First-principles data

compound, space group, experimental value, theory, remark, result
zinc blende aluminum phosphide, F-43m, band gap 2.43 eV, LDA, -, calculated electronic band gap 1.42 eV
wurtzite-derived Zn2PN3, -, "a = 9.418, b = 5.44, c = 4.948 Å (powder X-ray diffraction, on the paper's own axes)", vdW-DF2, -, a 9.574 Å; b 5.599 Å; c lattice constant 5.086 Å
Hg3Se2Br2, C2/m, -, BEEF-vdW, -, enthalpy of formation -0.28 eV/atom
LuCoC2, Amm2, -, r2SCAN0, -, enthalpy of formation -0.23 eV/atom
lanthanum oxysulfate (La2O2(SO4)), C2/c, "a = 14.349, b = 4.285, c = 8.386 Å (powder, neutron and X-ray diffraction, on the paper's own axes)", SCAN, -, a 14.371 Å; b 4.271 Å; c lattice constant 8.361 Å; β angle 107.04 deg
H-phase Ti2CS, -, "longitudinal speed of sound 8.2 km/s (hexagonal 211 MAX phase, ceramic, 300 K, ultrasonic echo-pulse), transverse speed of sound 5248 m/s (polycrystal), Debye temperature 611 K (211 MAX phase, calorimetric)", AM05, -, longitudinal sound velocity 9.01 km/s; transverse sound velocity 5.51 km/s; Debye temperature (Θ_D) 787 K
Ba3ThSe7, Imm2, -, optB88-vdW, -, enthalpy of formation -1.74 eV/atom
tetragonal CsAuCl3 perovskite, -, -, B3LYP, -, enthalpy of formation -1.19 eV/atom
FeBr2, P-3m1, "a = 3.74, c = 6.171 Å (hexagonal)", r2SCAN+D3, D3 may have made this false, a 3.738 Å; c lattice constant 6.203 Å
niobium triselenide (NbSe3), P21/m, volume 21.24 Å³/atom (diffraction), revTPSS, -, volume 21.9 Å³/atom
lithium triniobate (LiNb3O8), P21/c, "band gap 3.89 eV (powder, optical absorption edge)", LDA, -, calculated electronic band gap 3.16 eV
alpha-hafnium, -, "a = 3.188, c = 5.042 Å (hexagonal, 293 K)", PBE+D3, -, a 3.170 Å; c lattice constant 5.018 Å
diamond-cubic germanium, Fd-3m, -, AM05, -, calculated electronic band gap 0.00 eV
B2 LuPd, -, -, r2SCAN0, -, enthalpy of formation -1.03 eV/atom
zinc blende boron phosphide, -, "highest zone-centre phonon 794 cm⁻¹ (zinc blende, 300 K, Raman scattering)", AM05, without LO-TO splitting, maximum zone-center phonon frequency (no LO-TO splitting) 814 cm⁻¹
Nb2CAs MAX phase, -, -, LDA, -, volume 13.8 Å³/atom
CrF3, R-3c, "a = 4.986, c = 13.214 Å (time-of-flight neutron powder diffraction)", PBEsol, -, a 4.973 Å; c lattice constant 13.157 Å
YAG (YAG), -, "bulk modulus 187 GPa (garnet, single crystal, from measured elastic constants, Brillouin scattering)", PBE+D3, -, bulk modulus B_0 177 GPa
CsCdInTe3, C2/c, -, LAK, -, a 12.958 Å; b 12.959 Å; c lattice constant 24.947 Å; β angle 97.54 deg
Cu2ZnSiS4, Pmn21, "a = 7.437, b = 6.4, c = 6.139 Å (296 K, diffraction, on the paper's own axes)", rVV10, -, a 7.407 Å; b 6.493 Å; c lattice constant 6.200 Å
wakefieldite (cerium vanadate), -, -, HSEsol, -, polycrystalline shear modulus G 40.7 GPa; E_iso 110 GPa; Poisson's ratio (polycrystalline average) 0.354; C11 219 GPa; C12 39.9 GPa; C13 82.4 GPa
tantalum tetrachloride (TaCl4), C2/m, "formation enthalpy -705 kJ/mol (monoclinic, 298 K)", "PET-MAD (a learned potential that was trained on r2SCAN), at its own relaxed structure and not DFT's", -, enthalpy of formation -1.57 eV/atom
schreibersite (triiron phosphide), -, -, r²SCAN, -, volume 11.4 Å³/atom
KTaO3, Pm-3m, C44 107.1 GPa, BEEF-vdW, -, C33 400 GPa; C44 100 GPa; C66 100 GPa